{"formula": "InAuPdGe", "sg": "P3m1", "xc": "SevenNet-0 (machine-learned potential)", "remark": "doubtful: it relaxed to a cell whose proportions differ from the given one's by over 8%; without LO-TO splitting", "ω_max(Γ) [cm⁻¹]": 164}
{"formula": "La₆AlInN₂", "sg": "Fm3̄m", "xc": "DFT (PBEsol)", "atomic volume [Å3/atom]": 25.7}
{"formula": "ZnTe", "sg": "F-43m", "observed": "Poisson's ratio 0.3 (isotropic average of measured elastic constants), longitudinal speed of sound 3.8 km/s (298 K), Debye temperature 223 K (zincblende, from elastic constants, low-temperature limit)", "xc": "DFT (PBEsol)", "Poisson's ratio from the Hill-averaged bulk and shear moduli": 0.294, "speed of sound (longitudinal, polycrystalline) [km/s]": 3.803, "v_t (polycrystal) [km/s]": 2.054, "Debye temperature derived from elastic moduli [K]": 224.9}
{"formula": "InP (indium phosphide)", "observed": "electron mass 0.077 m_e (zincblende, 300 K)", "xc": "PBEsol+D3(BJ)", "electron band mass [m_0]": 0.06}
{"formula": "shandite-type Ni₃Pb₂Se₂", "observed": "volume 18.59 Å³/atom (diffraction)", "xc": "DFT-LDA", "atomic volume [Å3/atom]": 17.4}
{"formula": "α′-Ag₃In", "xc": "BLYP", "density of electronic states g(E) within roughly 0.2 eV on either side of the Fermi level [states/eV per atom]": 0.348, "⟨v_F⟩ [10⁵ m/s]": 11.28}
{"formula": "2H-LiNbS₂", "case": "at 12 GPa", "observed": "LiNbS2 (P63/mmc) at ambient pressure: a = 3.331, c = 12.9 Å", "xc": "DFT (PBEsol)", "a [Å]": 3.234, "lattice constant c [Å]": 12.17, "mass per unit volume [g/cm^3]": 4.942, "mean NN distance [Å]": 2.395, "shortest Nb nearest-neighbour distance [Å]": 2.435, "distance from Nb to its farthest first-shell neighbor [Å]": 2.435}
{"formula": "AgCu₂Sn", "sg": "P6̄m2", "xc": "DFT (PBEsol)", "atomic volume [Å3/atom]": 17.3}
{"formula": "AlCu", "sg": "P3m1", "xc": "r2SCAN meta-GGA", "bulk resistivity × MFP, c direction [10⁻¹⁶ Ω m²]": 10.60}
{"formula": "Ti₂AlN MAX phase", "case": "-2.4% biaxial strain in the (0001) plane", "xc": "WC", "density of electronic states g(E) within roughly 0.2 eV on either side of the Fermi level [states/eV per atom]": 0.441, "strain energy E_s [meV/atom]": 16.97, "avg. in-plane stress (+ = tension) [GPa]": -9.155}
{"formula": "TiMoN", "sg": "I4₁md", "xc": "DFT (PBE)", "density of electronic states g(E) within roughly 0.2 eV on either side of the Fermi level [states/eV per atom]": 0.831}
{"formula": "YCu", "sg": "Pm3̄m", "observed": "YCu (Pnma): Debye temperature 260 K (calorimetric, calorimetry 2-80 K)", "xc": "r2SCAN meta-GGA", "Debye temperature derived from elastic moduli [K]": 298.9}
{"formula": "Pb₂HgTe₃", "sg": "P3̄m1", "xc": "PET-OMat-S (machine-learned potential)", "lowest Γ-point phonon frequency excluding acoustic modes (imaginary reported as negative) [cm⁻¹]": 22.37}
{"formula": "alpha-tin", "case": "+2.4% biaxial strain in the (111) plane", "xc": "DFT (PBE)", "density of electronic states g(E) within roughly 0.2 eV on either side of the Fermi level [states/eV per atom]": 0.106, "strain energy E_s [meV/atom]": 8.230, "avg. in-plane stress (+ = tension) [GPa]": 1.684}
{"formula": "HfTi₂CN₂", "sg": "P3m1", "xc": "DFT (PBEsol)", "remark": "without LO-TO splitting", "ω_max(Γ) [cm⁻¹]": 647}
{"formula": "Heusler TiCu2In", "sg": "Fm-3m", "observed": "volume 15.05 Å³/atom (diffraction)", "xc": "DFT-LDA", "atomic volume [Å3/atom]": 14.1}